First-principles data

| compound | symmetry | system | experiment | functional | remark | result |
|---|---|---|---|---|---|---|
| LuAu₂ | I4/mmm, no. 139 | - | - | LDA | without LO-TO splitting | highest phonon wavenumber at q = 0 (without LO–TO splitting) 139 cm^-1 |
| ordered PtTe₀.₂₅S₀.₇₅ | I4̄2m, no. 121 | - | - | HSE06@PBE | - | theoretical electronic band gap 1.19 eV |
| ordered K₀.₇₅Na₀.₂₅Br | Pm3̄m, no. 221 | - | - | PBEsol | - | shear sound speed (polycrystalline) 1.740 km s⁻¹; Debye temperature from elastic constants 179.4 K |
| LiCo2Ge | Fm-3m | - | - | SCAN | - | DOS within ~0.2 eV of E_F 0.368 states/eV per atom; average band velocity magnitude at E_F 5.649 10⁵ m/s |
| HgAl2S4 | I-4 | - | - | PET-MAD-S 1.6 (machine-learned potential) | - | lattice thermal conductivity at 300 K, averaged over x, y and z 2.685 W m⁻¹ K⁻¹; 300 K lattice thermal conductivity (LTC) transverse to the c axis 2.643 W m⁻¹ K⁻¹; c-axis κ_lat at 300 K 2.768 W m⁻¹ K⁻¹; mean κ_lat of the monoisotopic crystal at T = 300 K 2.699 W m⁻¹ K⁻¹ |
| LiMgPdSn | F4̄3m, no. 216 | - | - | PBEsol | without LO-TO splitting | highest phonon wavenumber at q = 0 (without LO–TO splitting) 351 cm^-1 |
| RuTi2C2N | P-3m1 | - | - | PET-OMat-S (machine-learned potential) | - | formation energy per atom -0.64 eV per atom |
| BN | F-43m | at 5 GPa | BN (zinc blende, F-43m) at ambient pressure: transverse speed of sound 10780 m/s, or 10.78 km/s (average calculated from measured elastic moduli); BN (zincblende, F-43m) at ambient pressure: longitudinal speed of sound 16420 m/s (orientational average, from measured elastic moduli), Debye temperature 1700 K | PET-OMAD-S (machine-learned potential) | - | longitudinal acoustic velocity (polycrystalline average) 15.36 km s⁻¹; shear sound speed (polycrystalline) 9.809 km s⁻¹; Debye temperature from elastic constants 1789 K |
| LaCu2 | P6/mmm | at 2.5 GPa | - | optB88-vdW | - | lowest zone-center optical phonon frequency (negative if imaginary) 129.1 cm^-1 |
| shandite Ni₃Sn₂S₂ | - | - | - | r2SCAN | - | formation energy per atom -0.40 eV per atom |
| PtAl₄ | I4/mmm, no. 139 | - | - | r2SCAN | - | ν_H 0.294; longitudinal acoustic velocity (polycrystalline average) 5.454 km s⁻¹; shear sound speed (polycrystalline) 2.946 km s⁻¹; Debye temperature from elastic constants 393.5 K |
| layered LiCoO₂ | - | - | thermal conductivity 4 W/(m K) (polycrystal, 280 K, steady-state) | PBEsol | doubtful | average high-frequency dielectric constant 8.864; lattice thermal conductivity at 300 K, averaged over x, y and z 29.04 W m⁻¹ K⁻¹; 300 K lattice thermal conductivity (LTC) transverse to the c axis 39.78 W m⁻¹ K⁻¹; c-axis κ_lat at 300 K 7.561 W m⁻¹ K⁻¹; mean κ_lat of the monoisotopic crystal at T = 300 K 29.55 W m⁻¹ K⁻¹; directionally averaged long-wavelength refractive index 2.977 |
| ZrNbCN | I4₁md, no. 109 | - | - | r2SCAN | - | DOS within ~0.2 eV of E_F 0.305 states/eV per atom |
| ZnSe | P6₃/mmc, no. 194 | - | ZnSe (F-43m): density 5.27 g/cm³ (Irtran 4) | r2SCAN | - | mass density 6.312 g/cm³; mean nearest-neighbour distance 2.668 Å; lattice parameter along the a axis 3.783 Å; lattice parameter c 6.128 Å; smallest separation between any zinc atom and another atom 2.668 Å |
| SrCaS2 | P4/mmm | - | - | LDA | - | theoretical electronic band gap 2.05 eV |
| Na₄Br₃F | Pm3̄m, no. 221 | - | - | PBE | - | formation energy per atom -1.80 eV per atom |
| zinc-blende CdSe | F-43m | - | CdSe (P63mc): volume 28.05 Å³/atom (diffraction) | PBE+D3 | - | atomic volume 28.8 Å^3/atom |
| C | Fd3̄m, no. 227 | (001) biaxial strain, ε = +1% | unstrained C (diamond, Fd-3m): electron mass 0.386 m_e (single crystal, conductivity, time-resolved cyclotron resonance) | PBE | - | conduction-band effective mass 0.42 m_e |
| NaCl-type LaP | - | at 4 gigapascals | LaP (Fm-3m) at ambient pressure: volume 27.34 Å³/atom (diffraction) | r2SCAN | - | atomic volume 26.7 Å^3/atom |
| HfOs | Pm3̄m, no. 221 | - | - | PBE | - | DOS within ~0.2 eV of E_F 0.139 states/eV per atom |
| defect chalcopyrite ZnIn₂Se₄ | - | - | - | PBEsol | - | G_VRH 18.92 GPa; modulus of elasticity (Hill average) 47.95 GPa; elastic modulus C11 48.98 GPa; elastic modulus C12 28.70 GPa; elastic modulus C13 25.87 GPa; elastic modulus C33 50.22 GPa |
| In2AlP3 | I-4m2 | - | - | PBEsol | - | theoretical minimum vertical band gap 1.267 eV |
| alpha-LiAlO₂ | - | - | LiAlO2 (phase not stated): Debye temperature 676 K (calorimetric, low-temperature heat capacity) | PBEsol | - | elastic modulus C33 257.1 GPa; elastic modulus C44 65.79 GPa; ν_H 0.207; longitudinal acoustic velocity (polycrystalline average) 9.271 km s⁻¹; shear sound speed (polycrystalline) 5.635 km s⁻¹; Debye temperature from elastic constants 924.8 K |
| HfWSi | P3m1, no. 156 | - | - | PBEsol | - | atomic volume 17.4 Å^3/atom |